SrGdAuTe$_{3}$ (space group Cmcm) by r2SCAN+rVV10 -> mean atomic volume 30.4 Å³ per atom
C$_{13}$H$_{11}$NO$_{3}$S (space group P-1) by r2SCAN+rVV10 -> mean atomic volume 9.6 Å³ per atom
CuCrO$_{3}$ (space group C2/m) by r2SCAN+U -> mean atomic volume 9.8 Å³ per atom
Pd$_{2}$CuAu (space group R-3m) by r²SCAN -> mean atomic volume 14.8 Å³ per atom
YbFeON (space group Pca2$_{1}$) by r²SCAN -> mean atomic volume 13.7 Å³ per atom
Bi3O4F (space group P2/c) by r²SCAN -> mean atomic volume 18.1 Å³ per atom
Na2Rh2TiO6 (space group C2/m) by r²SCAN -> mean atomic volume 11.6 Å³ per atom
Sb2AsTe (space group R-3m) by r2SCAN+rVV10 -> mean atomic volume 27.3 Å³ per atom
Tl2MnAs2S5 (space group Cmce) by r²SCAN -> mean atomic volume 25.1 Å³ per atom [lab value: volume 24.29 Å³/atom (diffraction)]
Cs2CeFe2O6 (space group R-3m) by r2SCAN+U -> mean atomic volume 19.5 Å³ per atom
Mg$_{8}$IrAu$_{2}$ (space group C2/m) by r²SCAN -> mean atomic volume 18.9 Å³ per atom
C$_{18}$H$_{13}$BrN$_{2}$O (space group P-1) by r2SCAN+rVV10 -> mean atomic volume 10.1 Å³ per atom